At the r²SCAN level, Cd<sub>4</sub>Se<sub>3</sub>S (Pm-3m) shows a DOS near E<sub>F</sub> (about ±0.4 eV) of 0.067 states/eV per atom.
At the HSE06@PBE level, InAlSb<sub>2</sub> (P3m1) shows a computed E<sub>gap</sub> of 1.1 eV.
At the PBEsol level, HfTaC2 (P4/mmm) shows a C<sub>13</sub> of 118.6 GPa, a C<sub>33</sub> of 670.1 GPa and a C<sub>44</sub> of 189.1 GPa.
According to PBEsol, LiSr<sub>3</sub>SbO<sub>6</sub> (R-3c) has a total (electronic + ionic) dielectric constant of 15.
According to PBE, cesium hexafluorostannate (P-3m1) has a computed E<sub>gap</sub> of 5.4 eV.
According to PBEsol, a (10-10)-oriented film of gallium(III) phosphide (about 10 Å thick, with Sb for the outermost P) has a work function Φ of 3.8 eV.
According to PBEsol, the (100) face of PdNiSi<sub>2</sub> (Pmn2<sub>1</sub>) (10.2 Å film) has a work function Φ of 4.8 eV.
As measured, bulk SiO2 (P42/mnm) has an optical gap of 8.75 eV (single crystal, 290 K, optical absorption threshold). According to HSE06@PBE, the (001) face of α-cristobalite silicon dioxide (P4<sub>1</sub>2<sub>1</sub>2) (5.3 Å film) has a computed min. direct gap of 5.281 eV.
At the PBEsol level, B<sub>C</sub> in TaWCN (Pmm2) (1 in 8) shows a substitutional energy of 0.8 eV.
At the PBE level, Va<sub>Cs</sub><sup>0</sup> in cesium lead tribromide (I4/mcm) (30-atom cell) (remark: doubtful) shows a computed widest DOS gap near the Fermi level E<sub>F</sub> of 1.885 eV.
At the PET-MAD-S 1.6 (machine-learned potential) level, Mg<sub>Li</sub> in NaLiAl<sub>2</sub>O<sub>4</sub> (Pc) (1 in 4) shows a substitutional energy of 1.2 eV.
At the LAK level, RuPtGeSi (P21) (remark: doubtful: it includes the strain energy of another functional's geometry) shows a formation enthalpy of -0.3 eV per atom.
At the PET-OMat-S (machine-learned potential) level, MgAg<sub>2</sub> (Fd-3m) shows an average volume per atom of 20 Å3/atom.
At the HSE06@PBE level, S<sub>Cl</sub> (2-fold site) in zirconium(IV) chloride (P-1) (1 in 24) shows a computed widest DOS gap near the Fermi level E<sub>F</sub> of 2.481 eV, a computed electronic gap between occupied and empty levels of 2.011 eV, a total magnetic moment per cell of 1 Bohr magnetons and a maximum local spin moment of 0.423 Bohr magnetons.
As measured, NaCl (Fm-3m) has an ionisation energy of 9 eV. At the HSE06@PBE level, the (110) surface of rock-salt NaCl (Fm-3m) (10.0 Å film) shows an IP of 7.3 eV.
According to PBE, In<sub>4</sub>As<sub>3</sub>N (P-43m) has a crystal density of 5.650 g cm⁻³, a ⟨d<sub>NN</sub>⟩ of 2.424 Å, a lattice parameter a of 5.898 Å, an average distance from As to its 4 nearest neighbors of 2.656 Å and an average distance from N to its 4 nearest neighbors of 2.285 Å.